Computed values

1. (001)-oriented tetragonal CuTiSb surface [I4/mmm, tetragonal], 20.1 Å film: HSE06 work function φ 3.7 eV
2. PdAuIn [R-3m]: r²SCAN N(E) within ~0.2 eV of EF 0.397 states/eV per atom
3. elpasolite cesium sodium yttrium chloride: r²SCAN cell volume per atom 31 Å3/atom; vs experiment: volume 30.97 Å³/atom (diffraction)
4. rhombohedral GaMnLa₂O₆ [R3̄, rhombohedral]: PBEsol cell volume per atom 12 Å3/atom